DFT results

Calculations on C2N3S3 (space group P21/c) with r²SCAN+rVV10 yield an electron effective mass for density of states calculations of 5.4 m_e, a conduction band effective density of states N_c at room temperature of 3.1e+20 cm⁻³, a spacing of the two lowest conduction bands in the spin channel of the CBM of 0.00 eV, a hole effective mass m_h* of 13 m_e, a m_dh* of 9.8 m_e and a 300 K effective density of valence-band states N_V of 7.7e+20 cm⁻³.
Calculations on Cs₂TlIrBr₆ (space group #225) with r²SCAN shifted to the HSE06 gap + spin-orbit coupling yield a long-wavelength index of refraction of 2.14, an ε_∞ of 4.58, a refractive index at 589 nm of 2.30, a direct absorption onset at α = 1 μm⁻¹ of 2.59 eV, a computed absorption edge offset above E_g of 0.24 eV and a direct absorption onset at α = 10 μm⁻¹ of 3.14 eV.
With r²SCAN + spin-orbit coupling, we obtain for Fe₃NiSi (space group #198) a spin magnetization of 1.74 T.
Calculations on C16H21AlClN (space group P-1) with r²SCAN+rVV10 yield a V_zz at the N nucleus of -6.66 ×10²¹ V/m², a nitrogen electric field gradient (EFG) asymmetry parameter of 0.32, a magnitude of C_Q(N) of 3.29 MHz, a highest nuclear quadrupole resonance frequency of nitrogen of 2.73 MHz, a V_zz at the Al nucleus of -7.13 ×10²¹ V/m² and an aluminum electric field gradient (EFG) asymmetry parameter of 0.47.
With r2SCAN, we obtain for NiCu₄Sn (space group #59) a spectral width of the hyperbolic regime of 0.00 eV and an average interband ε₂ between 800 and 2500 nm of 28.
Calculations on CaNiRh₂Ga₄ (space group #166) with r2SCAN yield a plasma energy of 4.42 eV, a √⟨v_F²⟩ of 5.17 ×10⁵ m/s, a ρ_0λ product of 15.7 ×10⁻¹⁶ Ω m², a smallest intraband plasma frequency of 1.97 eV, a max. plasma freq. of 5.23 eV and a ρλ along the most favorable axis of 12.0 ×10⁻¹⁶ Ω m².
With r²SCAN+rVV10, we obtain for K₂SbCl₅ (space group #14) an electron effective mass for density of states calculations of 3.3 m_e, a conduction band effective density of states N_c at room temperature of 1.5e+20 cm⁻³, an energy difference between the first and second conduction bands of 0.05 eV, a hole effective mass m_h* of 5.0 m_e, a m_dh* of 7.3 m_e and a 300 K effective density of valence-band states N_V of 5e+20 cm⁻³.
With r2SCAN, we obtain for BaInF6 (space group P2/c) a formation energy per atom of -2.94 eV atom⁻¹.
With HSE06, we obtain for Ba₂ZnCoO₂Te₂ (space group #156) a computed min. direct gap of 2.54 eV and a computed E_g (with SOC) of 2.51 eV.
With r2SCAN, we obtain for MnTi₅Se₁₀ (space group #2) a n(Mn 3d) per atom summed over filled states of 5.4, a mean energy of the filled manganese 3d states measured from the Fermi level of -3.62 eV, a n(Ti 3d) per atom summed over filled states of 2.7, a mean energy of the filled titanium 3d states measured from the Fermi level of -3.03 eV, a n(Se 4p) per atom summed over filled states of 4.6 and a mean energy of the filled selenium 4p states measured from the Fermi level of -3.43 eV.
With r2SCAN, we obtain for ScZrCS (space group #164) an unscreened Drude plasma energy of 2.83 eV, a lowest of the three principal unscreened plasma energies of 0.71 eV, a lowest-energy plasmon of 19.79 eV, a solar-weighted absorptance of an optically thick sample of 56 %, a visible light transmittance of a 10 nm film of 40 % and a spectral width of the hyperbolic regime of 0.59 eV.
With HSE06, we obtain for C₅H₅CuIN₃O (space group #15) a computed min. direct gap of 1.58 eV, a computed E_g (with SOC) of 1.44 eV and a computed E_g^dir (with SOC) of 1.53 eV.
With r2SCAN, we obtain for CaZn₂(AsO₄)₂ (space group #2) a hull distance of 0.0 meV per atom, an E_coh of 4.44 eV atom⁻¹ and a density ρ of 4.22 g cm⁻³.
With r²SCAN+rVV10, we obtain for Cs₃Er₃US₈ (space group #166) a m_e* in the ab plane of 3.2 m_e.
With r²SCAN+rVV10, we obtain for K3AmAs2S8 (space group C2/c) an As–S nearest-neighbor distance of 2.13 Å, an Am–S nearest-neighbor distance of 2.86 Å and a K–S nearest-neighbor distance of 3.10 Å.
With r2SCAN, we obtain for ThRh2 (space group P63/mmc) a thorium 6d density of states at the Fermi energy per eV per thorium atom of 0.23, a thorium 5f density of states at the Fermi energy per eV per thorium atom of 0.052 and a rhodium 4d density of states at the Fermi energy per eV per rhodium atom of 0.11.
Calculations on Ca₃Ti₂O₇ (space group #44) with HSE06 yield a computed band gap of 3.74 eV. As measured, Ca3Ti2O7 (Cmc21) has a band gap of 3.94 eV (single crystal, 300 K, optical absorption).
With r2SCAN, we obtain for Na₃AlS₃ (space group #14) a n(Al 3p) per atom summed over filled states of 1.7, a n(S 3p) per atom summed over filled states of 5.1 and a normalized first moment of the occupied S 3p projected density of states about the VBM of -1.33 eV.
Calculations on Rb₂GaF₅ (space group #123) with r2SCAN yield a computed min. direct gap of 6.69 eV.
With r2SCAN, we obtain for BaPd(SeO₃)₂ (space group #15) a n(O 2p) per atom summed over filled states of 4.9 and a normalized first moment of the occupied O 2p projected density of states about the VBM of -3.63 eV.
Calculations on Ni₉Ge₂S₂ (space group #119) with r2SCAN yield a n(S 3p) per atom summed over filled states of 4.6 and a mean energy of the filled sulfur 3p states measured from the Fermi level of -6.04 eV.
With r2SCAN, we obtain for Sc₂CoB₆ (space group #55) a C44 of 161 GPa, a C55 of 160 GPa and a C66 of 234 GPa.
With r²SCAN+rVV10, we obtain for Tl₂Au₂PuSe₄ (space group #12) a n(Pu 5f) per atom summed over filled states of 5.2, a normalized first moment of the occupied Pu 5f projected density of states about the VBM of -1.46 eV, a n(Se 4p) per atom summed over filled states of 4.4 and a normalized first moment of the occupied Se 4p projected density of states about the VBM of -2.78 eV.
Calculations on Cs₂FeTe₃ (space group #63) with r²SCAN+rVV10 yield a formation energy per atom of -0.75 eV atom⁻¹.
With r2SCAN, we obtain for La₃Pd₂Au₄ (space group #12) a N(E_F) with SOC of 0.62 per eV per atom.
Calculations on K₄AgMg₃F₁₂ (space group #229) with r2SCAN yield a hull distance of 35 meV per atom, an E_coh of 4.26 eV atom⁻¹ and a density ρ of 3.45 g cm⁻³.
With r2SCAN, we obtain for Zr₄SbN₂S (space group #187) a zirconium 4d density of states at the Fermi energy per eV per zirconium atom of 0.54, an antimony 5s density of states at the Fermi energy per eV per antimony atom of 0.008, an antimony 5p density of states at the Fermi energy per eV per antimony atom of 0.057, a nitrogen 2p density of states at the Fermi energy per eV per nitrogen atom of 0.054 and a sulfur 3p density of states at the Fermi energy per eV per sulfur atom of 0.049.
With r2SCAN, we obtain for YCu₆O₈Cl (space group #225) a magnetization of 0.12 T and a spin polarisation at the Fermi level of 97 %.
With r²SCAN shifted to the HSE06 gap, we obtain for CsYMo₂O₈ (space group #13) a direct absorption onset at α = 1 μm⁻¹ of 5.30 eV, a computed absorption edge offset above E_g of 0.28 eV, a direct absorption onset at α = 10 μm⁻¹ of 5.48 eV, a coefficient of direct absorption for 589 nm light of 0.00 per μm and an ideal solar cell efficiency η (thickness L = 0.5 μm, direct absorption) of 0.0 %.
Calculations on Sr₂RuGa₂ (space group #12) with r2SCAN yield a Ru–Ga nearest-neighbor distance of 2.49 Å, a Sr–Ga nearest-neighbor distance of 3.16 Å and a Sr–Ru nearest-neighbor distance of 3.22 Å.
Calculations on Zr3Pd2Zn7 (space group R-3m) with r2SCAN yield a n(Zr 4d) per atom summed over filled states of 3.4, a mean energy of the filled zirconium 4d states measured from the Fermi level of -1.68 eV, a n(Pd 4d) per atom summed over filled states of 9.4, a mean energy of the filled palladium 4d states measured from the Fermi level of -3.29 eV, a n(Zn 3d) per atom summed over filled states of 10 and a mean energy of the filled zinc 3d states measured from the Fermi level of -7.40 eV.
With r2SCAN, we obtain for La2NiGa12 (space group P4/nbm) a computed band gap of 0.00 eV.